DFT results

When a (001) slab of La-Pt-Ga compound LaPtGa2 in No. 63 (8.6-Å-thick slab) is calculated with r2SCAN+SOC, the calculated band gap is 0.0 eV.
We ran HSEsol on CsAg3Se2 in C2/m and found that its calculated band gap is 0.9 eV.
When YPt2GaGe (yttrium platinum gallium germanide) in No. 129 is calculated with HISS, the calculated band gap is 0.0 eV.
We ran TASK on Ag2CdI4 (silver cadmium iodide) in No. 121 and found that its calculated band gap is 3.3 eV.
When the (110) surface of Y5Cu4Al in P4/mmm (9.7 Å film) is calculated with PBEsol, the calculated band gap is 0.0 eV.
When a (11-20) slab of YbAl2Si2 (ytterbium aluminum silicide) in No. 164 (8.3-Å-thick slab) is calculated with HSE06 (remark: doubtful), the calculated band gap is 0.4 eV.
We ran HSE06 on the Ti-Ni-Ag-Al compound Ti3Ni2AgAl15 in No. 8 and found that its calculated band gap is 0.0 eV.
When a (001) slab of Ta-In compound Ta4In in No. 87 (6.9-Å-thick slab) is calculated with HSE06, the calculated band gap is 0.0 eV.
We ran PBEsol on a (100) slab of Sr4Au2N (strontium gold nitride) in No. 139 (12.6-Å-thick slab) and found that its calculated band gap is 0.0 eV.
We ran HISS on a (101) slab of Nb-Ir-Rh compound Nb5IrRh4 in No. 123 (11.2-Å-thick slab) and found that its calculated band gap is 0.0 eV.
We ran rVV10+U on a freestanding sheet of ilmenite SnTiO3 (1-layer-thick film) and found that its calculated band gap is 2.6 eV. In the lab, bulk SnTiO3 (R-3) shows a band gap of 1.82 eV (powder, diffuse reflectance).
When a freestanding sheet of Mo2Se3Te in No. 10 (thickness of 3 layers) is calculated with HSE06+D3, the calculated band gap is 1.4 eV. In experiments on Mo2Se3Te (alloy, P63/mmc), the optical gap is 1.42 eV (1 layer, photoluminescence peak).